DFT results

Bi substituting for Se (site 2 of 2) in Cd4Se3Te [P-4m2] (1 in 12) was studied in r2SCANh (remark: doubtful), where its calculated widest gap in the density of states around EF equals 0.386 eV, its net spin magnetization integrated over the cell equals 1 μB and its maximum spin magnetic moment on a single atom equals 0.326 μB.

Ba substituting for Cs (5-fold site) in Cs3MnO3 [P1] (1 in 12) was studied in GW (G0W0@r2SCAN), where its calculated widest gap in the density of states around EF equals 1.097 eV and its calculated occupied-unoccupied gap equals 1.029 eV.

Cd substituting for Na (site 2 of 2) in Na2YInI6 [R3] (1 in 6) was studied in r2SCAN+rVV10, where its calculated widest gap in the density of states around EF equals 1.231 eV and its calculated occupied-unoccupied gap equals 0.537 eV.

A neutral Se vacancy (next to 1 Pt and 2 Sn) in a sheet of Sn2PtS4Se2 (27-atom cell) was studied in HSE12, where its calculated widest gap in the density of states around EF equals 2.033 eV and its calculated occupied-unoccupied gap equals 2.033 eV.

Within DFT-PBEsol, Cd2Pb2S3Se [R-3m] is found to have a calculated widest gap in the density of states around EF of 0.476 eV and a calculated occupied-unoccupied gap of 0.476 eV.

Within DFT-r2SCAN, FeRuTe4 [P2/m] is found to have a calculated widest gap in the density of states around EF of 0.424 eV and a calculated occupied-unoccupied gap of 0.424 eV.

Within MN15, CdCl6Rb4 [R-3c] is found to have a calculated widest gap in the density of states around EF of 6.487 eV and a calculated occupied-unoccupied gap of 6.487 eV.

P at the S position (P_S) (next to 5 Pb and 1 Sr) in Pb3S4Sr [Cmmm] (1 in 16) was studied in DFT-HSE06, where its calculated widest gap in the density of states around EF equals 1.093 eV and its calculated occupied-unoccupied gap equals 0.000 eV.

In substituting for Pb in CsNaPbF6 [P312] (25% In) was studied in r2SCAN+rVV10, where its calculated widest gap in the density of states around EF equals 4.246 eV and its calculated occupied-unoccupied gap equals 0.000 eV.

Br at the Cl position (Br_Cl) in Cl6CrNa3 [P-31c] (1 in 24) was studied in HISS, where its calculated widest gap in the density of states around EF equals 4.621 eV, its calculated occupied-unoccupied gap equals 4.621 eV, its net spin magnetization integrated over the cell equals 12 μB and its maximum spin magnetic moment on a single atom equals 2.919 μB.

Within r2SCAN+rVV10, Pb4Se3Te [C2/m] is found to have a calculated widest gap in the density of states around EF of 0.605 eV and a calculated occupied-unoccupied gap of 0.605 eV.

Cl4Cs2Pt [P4/mmm] was studied in r2SCAN-L, where its calculated widest gap in the density of states around EF equals 2.213 eV and its calculated occupied-unoccupied gap equals 2.213 eV.

Within r2SCAN+rVV10, vanadium at the Zn position in cubic spinel Ga2O4Zn (1 in 4) (remark: doubtful: the moment doesn't fit the electron count, so bands are partly filled on this k-mesh) is found to have a calculated widest gap in the density of states around EF of 2.540 eV and a calculated occupied-unoccupied gap of 0.000 eV.

Neutral antisite Ga on the Al sublattice (Ga_Al) (site 2 of 3) in Al5GaSb6 [R3] (48-atom cell) was studied in DD-r2SCANH, where its calculated widest gap in the density of states around EF equals 1.423 eV and its calculated occupied-unoccupied gap equals 1.423 eV.

Sn at the Nb position (Sn_Nb) (6-fold site) in hexagonal perovskite Ba5Nb4O15 (1 in 4) was studied in revM11, where its calculated widest gap in the density of states around EF equals 5.844 eV, its calculated occupied-unoccupied gap equals 0.000 eV, its net spin magnetization integrated over the cell equals 1 μB and its maximum spin magnetic moment on a single atom equals 0.233 μB. In the lab, undoped Ba5Nb4O15 (P-3m1) shows a band gap of 3.59 eV (powder, UV-vis diffuse reflectance).

MgZnSeTe [R3m] was studied in DFT-HSE06, where its calculated widest gap in the density of states around EF equals 1.469 eV and its calculated occupied-unoccupied gap equals 1.469 eV.

Within DFT-HSE06, Pb at the Ga position (Pb_Ga) (site 2 of 4) in AsGa4In2P5 [P3m1] (25% Pb) (remark: doubtful: the moment doesn't fit the electron count, so bands are partly filled on this k-mesh) is found to have a calculated widest gap in the density of states around EF of 0.320 eV, a calculated occupied-unoccupied gap of 0.000 eV, a net spin magnetization integrated over the cell of 0.778 μB and a maximum spin magnetic moment on a single atom of 0.146 μB.

Se at the Si position (Se_Si) (site 1 of 2) in α-N4Si3 (1 in 12) was studied in DFT-HSE06, where its calculated widest gap in the density of states around EF equals 3.650 eV and its calculated occupied-unoccupied gap equals 3.650 eV. Experimentally, undoped N4Si3 (P31c) has an optical gap of 5.6 eV (powder, diffuse reflectance edge).

orthorhombic CaO3Ti was studied in DFT-HSE06, where its calculated widest gap in the density of states around EF equals 3.948 eV and its calculated occupied-unoccupied gap equals 3.948 eV. Experimentally, it has a band gap of 3.5 eV (powder).

Within DFT-HSE06, Te at the Sb position (Te_Sb) in Al2Ga2P3Sb [Pm] (1 in 4) is found to have a calculated widest gap in the density of states around EF of 1.154 eV and a calculated occupied-unoccupied gap of 0.000 eV.

Within DFT-HSE06, a neutral Br-site vacancy (V_Br) (next to 3 Cd) in Br4CdMn [R-3m] (24-atom cell) (remark: doubtful: the moment doesn't fit the electron count, so bands are partly filled on this k-mesh) is found to have a calculated widest gap in the density of states around EF of 1.780 eV, a calculated occupied-unoccupied gap of 0.000 eV, a net spin magnetization integrated over the cell of 20.5 μB and a maximum spin magnetic moment on a single atom of 4.576 μB.

A neutral K-site vacancy (V_K) (site 1 of 2) in Br5In2K3 [I4/mmm] (30-atom cell) was studied in DFT-PBEsol, where its calculated widest gap in the density of states around EF equals 1.465 eV and its calculated occupied-unoccupied gap equals 0.000 eV.

Within DFT-HSE06, CdHg2SSe2 [Cm] is found to have a calculated widest gap in the density of states around EF of 0.593 eV and a calculated occupied-unoccupied gap of 0.593 eV.

Ag4Se4Ti [I-4] was studied in DFT-HSE06, where its calculated widest gap in the density of states around EF equals 1.942 eV and its calculated occupied-unoccupied gap equals 1.942 eV.

Ge at the In position (Ge_In) (site 3 of 4) in Al4AsIn4P7 [Pm] (1 in 8) was studied in DFT-PBEsol, where its calculated widest gap in the density of states around EF equals 0.525 eV and its calculated occupied-unoccupied gap equals 0.000 eV.

A neutral O-site vacancy (V_O) (2-fold site) in Al3O7P [R3m] (33-atom cell) was studied in DFT-HSE06, where its calculated widest gap in the density of states around EF equals 6.229 eV and its calculated occupied-unoccupied gap equals 6.229 eV.

Within DFT-HSE06, Zn at the Li position (Zn_Li) (site 2 of 2) in Br6CsLi2Y [P1] (1 in 6) is found to have a calculated widest gap in the density of states around EF of 2.812 eV, a calculated occupied-unoccupied gap of 1.369 eV, a net spin magnetization integrated over the cell of 1 μB and a maximum spin magnetic moment on a single atom of 0.396 μB.

Rh at the Cu position (Rh_Cu) in delafossite CuGaO2 (7.69% Rh) was studied in ωB97X (remark: doubtful), where its calculated widest gap in the density of states around EF equals 6.357 eV. When undoped CuGaO2 (R-3m) is measured, the band gap is 2.55 eV (powder, optical absorption).

CuGeSe7Y3 [P63] was studied in DFT-HSE06, where its calculated widest gap in the density of states around EF equals 2.098 eV and its calculated occupied-unoccupied gap equals 2.098 eV.

Within r2SCAN-L, Ir at the Ta position (Ir_Ta) in M-GdO4Ta (1 in 4) (remark: doubtful: the run may have ended in a false, metastable or unconverged electronic or spin state) is found to have a calculated widest gap in the density of states around EF of 2.029 eV and a calculated occupied-unoccupied gap of 0.000 eV.

A neutral H interstitial (H_i) in Cl6Na2PbSr [R3] (40-atom cell) was studied in r2SCANh, where its calculated widest gap in the density of states around EF equals 3.533 eV, its calculated occupied-unoccupied gap equals 1.841 eV, its net spin magnetization integrated over the cell equals 1 μB and its maximum spin magnetic moment on a single atom equals 0.326 μB.

orthorhombic HgO was studied in MN15-L, where its calculated widest gap in the density of states around EF equals 1.789 eV and its calculated occupied-unoccupied gap equals 1.789 eV. Experimentally, HgO (Pnma) has a band gap of 1.9 eV (montroydite).